Compound & Space group & System & Functional & Remark & Result & expt. \\
\hline
inverse spinel diiron nickel tetraoxide & Imma & - & HSE & - & calculated Eg^dir 3.13 eV & - \\
trigonal barium nickel tantalate & P-3m1 & - & PBE+D3 & - & calculated band gap Eg 1.73 eV & - \\
tetragonal thallium indium telluride & I4/mcm & geometry from r2SCAN plus rVV10 nonlocal correlation & CAM-B3LYP & - & calculated Eg^dir 3.37 eV & - \\
KI & Fm-3m & - & rev-vdW-DF2 & - & volume per atom 43.3 Å³ per atom & volume = 43.78 Å³/atom (diffraction) \\
monoclinic strontium magnesium tetrafluoride & P2_1 & - & GGA-PBE & - & calculated Eg^dir 6.70 eV & - \\
InVO4 & Cmcm & on the r2SCAN structure & r2SCANh & - & calculated band gap Eg 4.46 eV & - \\
monoclinic aluminium tribromide & P2_1/c & - & BLYP & it relaxed far from the starting structure & cell length a 11.247 Å; lattice parameter b 12.544 Å; unit-cell parameter c 17.357 Å; angle β between lattice vectors a and c 95.57 deg & - \\
LuNi & Pnma & - & r2SCAN+D4 & - & cell length a 6.890 Å; lattice parameter b 4.008 Å; unit-cell parameter c 5.294 Å & - \\
rutile-type magnesium dihydride & - & geometry optimized with r2SCAN & r2SCAN with independent particles and HSE06's gap, where absorption reaches 1 per μm & by direct transitions alone, 0.94 eV above the indirect gap & calculated optical gap 5.79 eV & - \\
monoclinic CuO & C2/c & - & r2SCAN+D3 & without LO-TO splitting & highest Γ-point phonon frequency 624 cm⁻¹ & highest zone-centre phonon = 633.5 cm⁻¹ (monoclinic tenorite, powder, in situ Raman) \\
hexagonal rhenium tetraboride & P6_3/mmc & - & r2SCAN+rVV10, Reuss's bound, as under hydrostatic pressure & - & B0 315 GPa & - \\
monoclinic potassium lead chloride & P2_1/c & - & SCAN & it relaxed far from the starting structure & E_f -1.58 eV atom⁻¹ & - \\
galenobismutite (PbBi2S4) & - & - & PBE+D3 & - & effective isotropic shear modulus μ 27.9 GPa; E (polycrystalline average) 71.3 GPa; polycrystalline Poisson's ratio ν 0.280; elastic tensor component C11 81.4 GPa; elastic tensor component C12 35.6 GPa; elastic tensor component C13 31.1 GPa & - \\
monoclinic Ca3 O9 Si2 Zr1 & P2_1/c & - & BLYP & of the electrons alone, at long wavelengths & optical refractive index 1.80; birefringence Δn 0.0340 & refractive index = 1.658 (baghdadite, at 589 nm, middle principal value) \\
alpha-Cs3Sb2Cl9 & P321 & - & r2SCAN+rVV10 & - & E_f -1.72 eV atom⁻¹ & - \\
tetragonal GdRh2Si2 (gadolinium rhodium silicide) & I4/mmm & - & r²SCAN & - & cell length a 4.049 Å; unit-cell parameter c 10.022 Å & a = 4.042, c = 9.986 Å (ThCr2Si2-type tetragonal, powder X-ray diffraction) \\
pyrite-type manganese disulphide & - & - & r2SCAN+D3 & D3 may have made this false & cell length a 6.010 Å & a = 6.101 Å (single crystal, single-crystal X-ray diffraction) \\
CsCl-type rhodium aluminide & - & - & revPBE+D3 & - & cell length a 2.951 Å & a = 2.981 Å (B2) \\
hexagonal Cs2 O12 Te1 W3 & P6_3 & - & AM05 & - & volume per atom 16.5 Å³ per atom & volume = 16.03 Å³/atom (296 K, diffraction) \\
chalcopyrite manganese germanium phosphide & - & geometry optimized with r2SCAN & G0W0@r2SCAN & - & calculated band gap Eg 1.66 eV & - \\
ErPt2 Laves phase & - & - & B3LYP & - & cell length a 7.702 Å & a = 7.575 Å (diffraction) \\
rock-salt AgBr & Fm-3m & - & GGA-PBEsol & - & highest zone-center phonon frequency with LO-TO splitting 125 cm⁻¹; longitudinal optical phonon frequency at the Γ point 125 cm⁻¹ & zone-centre LO phonon = 138 cm⁻¹ (NaCl type) \\
cubic potassium metaniobate & Pm-3m & - & rev-vdW-DF2 & - & volume per atom 12.9 Å³ per atom & KNbO3 (P4mm): volume = 12.98 Å³/atom (diffraction) \\
2D layered perovskite caesium antimony iodide & - & geometry from r2SCAN plus rVV10 nonlocal correlation & an optimally tuned hybrid with spin-orbit coupling & - & calculated Eg^dir 2.28 eV & - \\